Calculated properties

Task: estimate the PET-OMAD-S (machine-learned potential) result for LuIn3 in Pm-3m.
Answer: G_Hill 19.61 GPa, Hill-averaged Young's modulus 53.28 GPa, single-crystal elastic constant C11 80.59 GPa, single-crystal elastic constant C12 53.88 GPa, single-crystal elastic constant C44 25.37 GPa and ν_VRH 0.358

Task: estimate the rev-vdW-DF2 result for boron nitride in F-43m, No. 216.
Answer: G_Hill 383.5 GPa, Hill-averaged Young's modulus 858.1 GPa, single-crystal elastic constant C11 781.6 GPa, single-crystal elastic constant C12 172.0 GPa and single-crystal elastic constant C44 447.1 GPa
In the lab, it shows a shear modulus of 405 GPa (cubic, polycrystal, 298 K), a Young's modulus of 850 GPa (cubic, polycrystal, bulk, 100 nm indent depth, nanoindentation), a C11 of 820 GPa, a C12 of 190 GPa (cubic (c-BN)) and a C44 of 480 GPa (cubic).

Q: What does PET-OMAD-S (machine-learned potential) give for Ca2TeSe in P4/mmm?
A: The G_Hill is 28.18 GPa, the Hill-averaged Young's modulus is 70.35 GPa, the highest zone-center phonon frequency of the computed cell is 214.8 cm-1, the alloy formation enthalpy from the Fm-3m parent compounds CaSe and CaTe is 43.12 meV per atom, the ν_VRH is 0.248 and the polycrystalline longitudinal elastic wave velocity vl is 4.476 km s⁻¹.

Task: estimate the PET-OMAD-S (machine-learned potential) result for Ni4GeSi3 in R3.
Answer: G_Hill 35.32 GPa, Hill-averaged Young's modulus 99.05 GPa, single-crystal elastic constant C11 234.0 GPa, single-crystal elastic constant C12 136.4 GPa, single-crystal elastic constant C13 141.7 GPa and single-crystal elastic constant C33 211.8 GPa

Q: What does PBEsol give for rutile-type magnesium hydride (uniaxial [110] strain of -1%)?
A: The G_Hill is 32.79 GPa, the Hill-averaged Young's modulus is 81.52 GPa, the energy difference ΔE with respect to the unstrained lattice is 0.364 meV per atom, the ν_VRH is 0.243 and the polycrystalline longitudinal elastic wave velocity vl is 8.120 km s⁻¹.

Task: estimate the SevenNet-l3i5 (machine-learned potential) result for sodium indium fluoride (NaInF2) in R-3m, No. 166.
Answer: G_Hill 11.79 GPa, Hill-averaged Young's modulus 31.25 GPa, single-crystal elastic constant C11 36.23 GPa, single-crystal elastic constant C12 17.57 GPa, single-crystal elastic constant C13 17.51 GPa and single-crystal elastic constant C33 124.0 GPa

Q: What does PBEsol give for A-lanthanum oxide?
A: The G_Hill is 44.10 GPa, the Hill-averaged Young's modulus is 118.3 GPa, the single-crystal elastic constant C11 is 216.9 GPa, the single-crystal elastic constant C12 is 131.1 GPa and the single-crystal elastic constant C13 is 86.84 GPa.

Q: What does PET-OMAD-S (machine-learned potential) give for Ni3PtAl4 intermetallic in Im-3m, No. 229?
A: The G_Hill is 51.90 GPa, the Hill-averaged Young's modulus is 140.9 GPa, the highest zone-center phonon frequency of the computed cell is 371.5 cm-1, the alloy formation enthalpy from the Pm-3m parent compounds NiAl and PtAl is 20.27 meV per atom, the ν_VRH is 0.357 and the polycrystalline longitudinal elastic wave velocity vl is 5.426 km s⁻¹.

Task: estimate the PET-OMAD-S (machine-learned potential) result for TaMoN2 in P-6m2.
Answer: G_Hill 203.7 GPa, Hill-averaged Young's modulus 508.0 GPa, single-crystal elastic constant C11 525.1 GPa, single-crystal elastic constant C12 212.8 GPa, single-crystal elastic constant C13 212.2 GPa and single-crystal elastic constant C33 716.4 GPa

Task: estimate the PBE result for rock-salt SrO in Fm-3m (at 12 GPa).
Answer: G_Hill 68.70 GPa, Hill-averaged Young's modulus 176.4 GPa, single-crystal elastic constant C11 273.2 GPa, single-crystal elastic constant C12 67.07 GPa and single-crystal elastic constant C44 52.09 GPa
Experiment gives SrO (Fm-3m) at ambient pressure a shear modulus of 58.7 GPa (300 K, Hill average of single-crystal elastic constants), a C11 of 173 GPa and a C12 of 46 GPa (298 K). Experiment gives SrO (NaCl type, Fm-3m) at ambient pressure a C44 of 56 GPa (single crystal, 298 K). Experiment gives SrO (cubic, Fm-3m) at ambient pressure a Young's modulus of 143 GPa (polycrystal, 293 K).

Task: estimate the PET-OMAD-S (machine-learned potential) result for zinc-blende CdS in F-43m.
Answer: G_Hill 16.51 GPa, Hill-averaged Young's modulus 45.37 GPa, single-crystal elastic constant C11 72.12 GPa, single-crystal elastic constant C12 53.97 GPa, single-crystal elastic constant C44 24.64 GPa and highest zone-center phonon frequency of the computed cell 279.1 cm-1
In the lab, CdS (P63mc) shows a shear modulus of 15 GPa and a Young's modulus of 45 GPa.

Q: What does PBEsol give for potassium mercury oxide (K2HgO2) in I4/mmm, No. 139?
A: The G_Hill is 15.75 GPa, the Hill-averaged Young's modulus is 40.63 GPa, the single-crystal elastic constant C11 is 43.83 GPa, the single-crystal elastic constant C12 is 17.98 GPa and the single-crystal elastic constant C13 is 21.41 GPa.

Task: estimate the PET-OMAD-S (machine-learned potential) result for rock-salt RbF in Fm-3m.
Answer: G_Hill 14.91 GPa, Hill-averaged Young's modulus 38.10 GPa, single-crystal elastic constant C11 58.90 GPa, single-crystal elastic constant C12 13.38 GPa, single-crystal elastic constant C44 11.16 GPa and ν_VRH 0.278
In experiments on it, the shear modulus is 12.7 GPa (single crystal, Voigt-Reuss-Hill average of single-crystal constants), the Young's modulus is 33.35 GPa (NaCl structure, polycrystal, 298 K, Voigt-Reuss-Hill average of single-crystal constants, from single-crystal elastic constants), the C11 is 55.25 GPa (NaCl structure, single crystal, 298 K, adiabatic, ultrasonic), the C12 is 12.5 GPa (rock salt, single crystal), the C44 is 9.25 GPa (300 K) and the Poisson's ratio is 0.303 (rock salt, single crystal, 300 K, Hill average from single-crystal constants, ultrasonic pulse).

Task: estimate the PBEsol result for NaLi3H4 in Pm-3m.
Answer: G_Hill 33.66 GPa, Hill-averaged Young's modulus 75.12 GPa, highest zone-center phonon frequency of the computed cell 1143 cm-1, alloy formation enthalpy from the Fm-3m parent compounds LiH and NaH 57.83 meV per atom, ν_VRH 0.116 and polycrystalline longitudinal elastic wave velocity vl 8.647 km s⁻¹

Task: estimate the PET-OMAD-S (machine-learned potential) result for K4Br3Cl in Pm-3m, No. 221.
Answer: G_Hill 8.32 GPa, Hill-averaged Young's modulus 21.24 GPa, highest zone-center phonon frequency of the computed cell 129.4 cm-1, alloy formation enthalpy from the Fm-3m parent compounds KCl and KBr 6.100 meV per atom, ν_VRH 0.276 and polycrystalline longitudinal elastic wave velocity vl 3.198 km s⁻¹

Q: What does PBEsol give for LiIS3 in P6_3, No. 173?
A: The G_Hill is 3.20 GPa, the Hill-averaged Young's modulus is 8.48 GPa, the single-crystal elastic constant C11 is 14.95 GPa, the single-crystal elastic constant C12 is 8.66 GPa and the single-crystal elastic constant C13 is -0.72 GPa.

Q: What does PBEsol give for zinc selenide in Cmc2_1, No. 36?
A: The G_Hill is 27.93 GPa, the Hill-averaged Young's modulus is 73.27 GPa, the ν_VRH is 0.312, the polycrystalline longitudinal elastic wave velocity vl is 4.370 km s⁻¹, the polycrystalline transverse sound velocity is 2.286 km s⁻¹ and the θD^el is 270.0 K.
In experiments on ZnSe (F-43m), the shear modulus is 29.1 GPa, the Young's modulus is 70.3 GPa, the longitudinal speed of sound is 4.27 km/s (298 K), the transverse speed of sound is 2.46 km/s and the Debye temperature is 271 K. In experiments on ZnSe (zinc blende, F-43m), the Poisson's ratio is 0.28.

Task: estimate the PET-OMAD-S (machine-learned potential) result for tin lead telluride (Sn3PbTe4) in Pm-3m, No. 221.
Answer: G_Hill 21.30 GPa, Hill-averaged Young's modulus 54.69 GPa, highest zone-center phonon frequency of the computed cell 85.81 cm-1, alloy formation enthalpy from the Fm-3m parent compounds PbTe and SnTe 4.108 meV per atom, ν_VRH 0.284 and polycrystalline longitudinal elastic wave velocity vl 3.165 km s⁻¹

Task: estimate the PBEsol result for cadmium zinc selenide (CdZnSe2) in P3m1, No. 156.
Answer: G_Hill 19.55 GPa, Hill-averaged Young's modulus 52.54 GPa, single-crystal elastic constant C11 80.33 GPa, single-crystal elastic constant C12 43.65 GPa and single-crystal elastic constant C13 38.30 GPa

Q: What does PBEsol give for rubidium bismuth sulfide (RbBiS2) in R-3m, No. 166?
A: The G_Hill is 23.69 GPa, the Hill-averaged Young's modulus is 59.75 GPa, the single-crystal elastic constant C11 is 76.34 GPa, the single-crystal elastic constant C12 is 21.49 GPa and the single-crystal elastic constant C13 is 27.66 GPa.

Q: What does PBEsol give for gallium phosphide?
A: The G_Hill is 53.17 GPa, the Hill-averaged Young's modulus is 132.0 GPa, the single-crystal elastic constant C11 is 134.7 GPa, the single-crystal elastic constant C12 is 60.42 GPa, the single-crystal elastic constant C44 is 67.62 GPa and the highest zone-center phonon frequency of the computed cell is 359.3 cm-1.
In experiments on GaP (F-43m), the shear modulus is 58 GPa (zincblende, isotropic polycrystal average), the Young's modulus is 142.9 GPa (zincblende, isotropic polycrystal average), the C11 is 141.2 GPa (cubic ZnS structure), the C12 is 62.5 GPa (cubic, single crystal) and the C44 is 70.5 GPa (single crystal, 298 K).

Q: What does LDA give for Al3P2N in P3m1, No. 156?
A: The G_Hill is 50.42 GPa, the Hill-averaged Young's modulus is 130.7 GPa, the single-crystal elastic constant C11 is 171.0 GPa, the single-crystal elastic constant C12 is 68.69 GPa, the single-crystal elastic constant C13 is 61.68 GPa and the single-crystal elastic constant C33 is 242.4 GPa.

Q: What does PET-OMAD-S (machine-learned potential) give for Nb3Mo intermetallic in Fm-3m, No. 225?
A: The G_Hill is 36.65 GPa, the Hill-averaged Young's modulus is 102.7 GPa, the highest zone-center phonon frequency of the computed cell is 239.4 cm-1, the ΔH_mix from the Im-3m end members Mo and Nb is -51.19 meV per atom, the ν_VRH is 0.400 and the polycrystalline longitudinal elastic wave velocity vl is 4.891 km s⁻¹.

Task: estimate the PET-OMAD-S (machine-learned potential) result for ScAu2Al in Fm-3m.
Answer: G_Hill 25.82 GPa, Hill-averaged Young's modulus 72.22 GPa, single-crystal elastic constant C11 139.9 GPa, single-crystal elastic constant C12 107.7 GPa, single-crystal elastic constant C44 35.44 GPa and ν_VRH 0.398

Task: estimate the PET-OMAD-S (machine-learned potential) result for aluminum gallium phosphide (AlGa3P4) in P-43m, No. 215.
Answer: G_Hill 44.36 GPa, Hill-averaged Young's modulus 112.2 GPa, highest zone-center phonon frequency of the computed cell 420.2 cm-1, alloy formation enthalpy from the F-43m parent compounds GaP and AlP 2.855 meV per atom, ν_VRH 0.265 and Vickers hardness (empirical model) 6.699 GPa

Task: estimate the PBEsol result for rock salt lithium chloride.
Answer: G_Hill 23.71 GPa, Hill-averaged Young's modulus 58.05 GPa, single-crystal elastic constant C11 63.43 GPa, single-crystal elastic constant C12 20.92 GPa and single-crystal elastic constant C44 25.50 GPa
When LiCl (Fm-3m) is measured, the shear modulus is 19.23 GPa (NaCl structure, polycrystal, 298 K, Voigt-Reuss-Hill average of single-crystal constants, from single-crystal elastic constants), the Young's modulus is 47.97 GPa (NaCl structure, polycrystal, 298 K, Voigt-Reuss-Hill average of single-crystal constants, from single-crystal elastic constants), the C11 is 49.43 GPa (NaCl structure, single crystal, 298 K, adiabatic, ultrasonic), the C12 is 22.8 GPa (NaCl structure, single crystal, 298 K, adiabatic, ultrasonic) and the C44 is 24.95 GPa (single crystal, 295 K).

Task: estimate the PBEsol result for rhombohedral yttrium oxyfluoride in R-3m, No. 166.
Answer: G_Hill 67.96 GPa, Hill-averaged Young's modulus 176.2 GPa, single-crystal elastic constant C11 240.1 GPa, single-crystal elastic constant C12 104.7 GPa and single-crystal elastic constant C13 100.9 GPa

Q: What does PBEsol give for NaCl-type barium telluride?
A: The G_Hill is 17.79 GPa, the Hill-averaged Young's modulus is 45.06 GPa, the single-crystal elastic constant C11 is 78.54 GPa, the single-crystal elastic constant C12 is 8.98 GPa, the single-crystal elastic constant C44 is 10.96 GPa and the highest zone-center phonon frequency of the computed cell is 103.1 cm-1.

Q: What does PET-OMAD-S (machine-learned potential) give for IrRh3 intermetallic in Pm-3m, No. 221?
A: The G_Hill is 196.1 GPa, the Hill-averaged Young's modulus is 482.3 GPa, the highest zone-center phonon frequency of the computed cell is 222.6 cm-1, the ΔH_mix from the Fm-3m end members Ir and Rh is -7.959 meV per atom, the ν_VRH is 0.230 and the polycrystalline longitudinal elastic wave velocity vl is 6.051 km s⁻¹.

Q: What does PET-OMAD-S (machine-learned potential) give for clausthalite (lead selenide)?
A: The G_Hill is 21.63 GPa, the Hill-averaged Young's modulus is 56.37 GPa, the single-crystal elastic constant C11 is 123.6 GPa, the single-crystal elastic constant C12 is 9.79 GPa, the single-crystal elastic constant C44 is 9.78 GPa and the highest zone-center phonon frequency of the computed cell is 74.31 cm-1.
Measurements on it find a shear modulus of 25.3 GPa (300 K, from measured sound speeds, ultrasonic pulse-echo), a Young's modulus of 64.3 GPa (polycrystal, resonant ultrasound spectroscopy), a C11 of 124 GPa (cubic), a C12 of 19.3 GPa (rock salt, 298 K) and a C44 of 15.9 GPa (rock salt, 298 K).

Q: What does PBEsol give for dicalcium plumbide in Fm-3m, No. 225?
A: The G_Hill is 20.29 GPa, the Hill-averaged Young's modulus is 49.92 GPa, the single-crystal elastic constant C11 is 62.54 GPa, the single-crystal elastic constant C12 is 14.98 GPa and the single-crystal elastic constant C44 is 18.25 GPa.

Task: estimate the PBEsol result for gallium aluminum nitride (GaAlN2) in P4/mmm, No. 123 ((001) in-plane biaxial strain of -2.4%).
Answer: G_Hill 202.1 GPa, Hill-averaged Young's modulus 487.2 GPa, single-crystal elastic constant C11 660.8 GPa, single-crystal elastic constant C12 80.34 GPa and single-crystal elastic constant C13 174.6 GPa